Simulation summary

When CaLaPt₂Si₄ in Amm2 is calculated with HSE, the theoretical energy band gap is 0.00 eV.

We ran HSE on CuPdSn₆ in R3̄ and found that its theoretical energy band gap is 0.00 eV.

When tin(II) sulfide in Amm2 is calculated with r²SCAN+rVV10, the lattice constant a is 3.914 Å, the unit cell dimension b is 9.398 Å, the lattice constant c is 8.354 Å, the density is 4.889 g/cm^3 and the average nearest-neighbor distance ⟨dNN⟩ is 2.611 Å. Measurements on SnS (Pnma) find a density of 5.27 g/cm³.

We ran GAM on MnIrCoAl in P4₂22 (remark: doubtful: it includes the strain energy of another functional's geometry) and found that its ΔE relative to the F4̄3m configuration is 16.99 meV per atom.

When C₁₈H₁₂N₄ in P1̄ ((001) in-plane biaxial strain of +3%) is calculated with vdW-DF2 (remark: doubtful), the electron effective mass m* is 1.85 mₑ.

We ran PET-OMat-S (machine-learned potential) on Sn₃Ni₂ in P3̄m1 and found that its G_VRH is 10.24 GPa, its Hill Young's modulus EH is 29.45 GPa, its elastic constant C11 is 121.5 GPa, its elastic constant C12 is 72.30 GPa, its elastic constant C13 is 69.92 GPa and its elastic constant C33 is 77.56 GPa.

We ran vdW-DF-cx on LiAgB₂S₄ in I4̄ and found that its electron effective mass m* is 0.46 mₑ.

We ran SevenNet-l3i5 (machine-learned potential) on Y4NO3 in Pm-3m and found that its heat of formation is -2.58 eV/atom.

We ran DD-RSH-CAM on ordered Zr₀.₂₅Ti₀.₇₅O₂ in Pm and found that its theoretical energy band gap is 5.21 eV.

We ran r²SCAN+rVV10 on Pt3TeS3Se2 in P3m1 (-3% biaxial strain in the (0001) plane) and found that its density of states within about 0.2 eV of the Fermi energy is 0.103 states/eV per atom.

We ran r²SCAN+D3(BJ) on C14H4S12 in P-1 (at 4 GPa) (remark: without LO-TO splitting) and found that its top zone-centre optical mode is 3193 cm-1.

When Ga4C2SSe in I-4 is calculated with GGA-PBEsol, the cell volume per atom is 16.7 Å³ per atom.

When FeSi-type RuSi in P213 (+2.4% uniaxial strain along [110]) is calculated with GGA-PBEsol, the cell volume per atom is 13.0 Å³ per atom.

When Zr₆RuGa₂ in P6̄2m is calculated with r²SCAN, the K0 is 115 GPa.

When CrNi₃S₄ in P4̄3m is calculated with GGA-PBEsol, the lattice constant a is 5.127 Å, the density is 4.389 g/cm^3 and the average nearest-neighbor distance ⟨dNN⟩ is 2.161 Å.

When CrFe5Al4 in P4/mmm (+1.5% uniaxial strain along [001]) is calculated with PBEsol+DMFT, the maximum PM-phase persistent d-shell moment is 0.593 μB, the largest instantaneous d-shell magnetic moment is 2.007 μB and the mass enhancement m*/m is 1.655.

When HfNbSnS₆ in P312 is calculated with SCAN+rVV10, the density of states within about 0.4 eV of the Fermi energy is 0.230 states/eV per atom.

When YTeF in P6₃/mmc (uniaxially strained by +2.4% along [112̄0]) is calculated with r²SCAN, the cell volume per atom is 24.8 Å³ per atom.

We ran PBE+U on Tl₃V₂CrO₆ in C2/m and found that its net magnetization is 0.57 μB per atom.

We ran r²SCAN on TaAl in P4/mmm and found that its density is 10.41 g/cm^3, its average nearest-neighbor distance ⟨dNN⟩ is 2.820 Å, its lattice constant a is 2.820 Å, its lattice constant c is 4.168 Å and its mean distance between the aluminum site and the 14 closest atoms is 3.024 Å.

We ran SOGGA on hafnium mononitride in P6̄2m ((0001) in-plane biaxial strain of +3%) and found that its cell volume per atom is 12.9 Å³ per atom. Experimentally, unstrained HfN (Fm-3m) has a volume of 11.53 Å³/atom (diffraction).

We ran DD-PBE0 on Li₂CdSiS₂Se₂ in C2 and found that its theoretical energy band gap is 3.57 eV.

When C8H12O4 in P-1 (at 8 GPa) is calculated with DFT-LDA, the mh* (harmonic average over directions) is 1.926 mₑ.

We ran r²SCAN+D3(BJ) on bromoform (CHBr₃) in P6₃ (at 8 gigapascals) and found that its theoretical Eg^dir is 3.478 eV.

We ran DFT-LDA on Ag₂S₃ in Fdd2 (remark: doubtful: it relaxed to a cell whose proportions differ from the given one's by over 8%) and found that its cell volume per atom is 20.1 Å³ per atom.

When Mg2P2O7 in P21/c (on the lattice of Fe2P2O7) is calculated with SCAN, the theoretical Eg^dir is 6.276 eV.

We ran GGA-PBEsol on Nb₃MoRu₂ in P4/mmm (uniaxially strained by +1.5% along [001], zero transverse strain) and found that its total energy per atom referenced to zero strain is 3.647 meV per atom and its uniaxial stress (tension positive) is 5.628 GPa.

When Si₂C₃ in Imm2 (at 2 gigapascals) is calculated with r²SCAN+rVV10, the density of states within about 0.2 eV of the Fermi energy is 0.131 states/eV per atom.

When YLu₅Ru₄Ni₂ in I4/mmm (at 1.5 gigapascals) is calculated with r²SCAN, the (V − V0)/V0 is -1.209 %.

When MnCu₃Al₂ in P4/mmm is calculated with GGA-PBEsol (remark: not the ground state), the density of states within about 0.2 eV of the Fermi energy is 0.400 states/eV per atom, the spin polarisation near the Fermi level is -29.75 %, the maximum spin magnetic moment on a single atom is 3.462 μB and the orbital moment m_orb of the most strongly magnetic element is 0.004 μB.

When Co₂HfGe₂ in I4/mmm is calculated with MN12-SX, the theoretical energy band gap is 0.00 eV.

We ran GGA-PBEsol on In₂Ga₃Al₃As₈ in P3m1 ((101̄0) in-plane biaxial strain of -2.4%) and found that its cell volume per atom is 23.5 Å³ per atom.